V2Pd5Rh intermetallic in I4/mmm, No. 139; WC; calculated bandgap 0.00 eV
SrHN in I4mm; HSE06; calculated bandgap 2.99 eV
magnesium mercury telluride MgHg2Te3 in Imm2, No. 44; evGW0@r²SCAN; calculated bandgap 1.11 eV
magnesium telluride MgTe in F-43m, No. 216, under biaxial strain of +1.6% in the (001) plane; PBEsol; calculated bandgap 2.24 eV [experimental value: unstrained MgTe (F-43m): band gap 3.5 eV (quoted in the Experimental column of Table 1)]
chalcopyrite ZnSiN2, under biaxial strain of +2.4% in the (001) plane; HSE06; calculated bandgap 4.47 eV
strontium telluride SrTe in P63/mmc, No. 194; r²SCAN+D3(BJ); calculated bandgap 2.26 eV [experimental value: SrTe (Fm-3m): smallest direct gap 3.6 eV (optical spectroscopy)]
AgBiSF2 in Cmcm; PBE0+SOC; calculated bandgap 3.65 eV
RuPdZn2 intermetallic in P4/mmm, No. 123; r2SCAN; calculated bandgap 0.00 eV
TaNbPd intermetallic in P4/nmm, No. 129; HISS; calculated bandgap 0.00 eV
O in Cmcm, No. 63, pressure: 3 GPa; r²SCAN+D4; calculated bandgap 1.10 eV
Te in R-3; HSE06; calculated bandgap 1.17 eV [experimental value: Te (P3121): band gap 0.33 eV]
Sr3PCl3 in Pm-3m, No. 221, cell parameters taken from Ca3PCl3; r2SCAN; calculated bandgap 1.41 eV
Mg2ZrS3O in Cm; LDA; calculated bandgap 1.86 eV
Mg2BaP2O8 in P-3, No. 147; DD-r²SCANH; calculated bandgap 9.06 eV
GaAl5Sb6 in P3m1; HSE06; calculated bandgap 1.37 eV
TiAg3 intermetallic in P63/mmc, No. 194, (0001) in-plane biaxial strain of +2%, no out-of-plane cell relaxation; optB88-vdW; calculated bandgap 0.00 eV